In experiments on HfFe2 (Fd-3m), the saturation moment per atom is 1.12 μB (4.2 K, saturation magnetization). C14 HfFe2 (P63/mmc) was studied in r²SCAN, where its largest local moment equals 2.55 μB, its μ0M equals 0.99 T, its absolute spin polarisation at the Fermi level equals 15 % and its ferromagnetic stabilization energy relative to the lowest competing magnetic order equals 140 meV per magnetic atom. tetragonal WGaSr3O7 (No. 107) was studied in r2SCAN+U, where its largest local moment equals 0.35 μB, its μ0M equals 0.00 T and its ferromagnetic stabilization energy relative to the lowest competing magnetic order equals -203 meV per magnetic atom. AgMnO2 (C2/m) was studied in r2SCAN+U, where its largest local moment equals 3.35 μB, its μ0M equals 0.00 T and its ferromagnetic stabilization energy relative to the lowest competing magnetic order equals -31 meV per magnetic atom. triclinic VMnS3 (No. 2) was studied in r²SCAN, where its largest local moment equals 3.62 μB, its μ0M equals 0.00 T and its absolute spin polarisation at the Fermi level equals 0.00 %. Within r²SCAN, tetragonal AlEuLaO4 (No. 107) is found to have a largest local moment of 6.61 μB, a μ0M of 0.00 T and a ferromagnetic stabilization energy relative to the lowest competing magnetic order of -7 meV per magnetic atom. Within r²SCAN, tetragonal CoErC (No. 131) (remark: 4f moments left out) is found to have a largest local moment of 1.31 μB, a μ0M of 0.00 T, an absolute spin polarisation at the Fermi level of 0.00 % and a ferromagnetic stabilization energy relative to the lowest competing magnetic order of -61 meV per magnetic atom. Within r²SCAN, tetragonal SnMnAg2S4 (No. 82) is found to have a largest local moment of 4.17 μB, a μ0M of 0.00 T and a ferromagnetic stabilization energy relative to the lowest competing magnetic order of -8 meV per magnetic atom. Na3HgF6 (R3) was studied in vdW-DF-cx (remark: the magnetic order is undecided), where its largest local moment equals 0.28 μB, its μ0M equals 0.08 T, its absolute spin polarisation at the Fermi level equals 100 % and its ferromagnetic stabilization energy relative to the lowest competing magnetic order equals 8 meV per magnetic atom.